First-principles data

Ta$_{2}$WMoN$_{4}$ [Cm, no. 8], (010) slab, 6.1-Å-thick slab | DFT (PBEsol) | conduction band minimum below the vacuum level: 3.8 eV
wurtzite InAs [P63mc], (11-20) surface, 4.3 Å film | DFT-LDA | conduction band minimum below the vacuum level: 3.7 eV; vs observed: InAs (F-43m): electron affinity = 4.9 eV
4H-tin(IV) selenide [P6$_{3}$mc, no. 186], isolated sheet, 1 ML | DFT (PBE) | conduction band minimum below the vacuum level: 5.2 eV; vs observed: SnSe2 (P-3m1): electron affinity = 5.18 eV (n-type)
GST-225 (Ge$_{2}$Sb$_{2}$Te$_{5}$) [Cm, no. 8], (010) slab, 12.0-Å-thick slab | DFT (PBEsol) | conduction band minimum below the vacuum level: 4.2 eV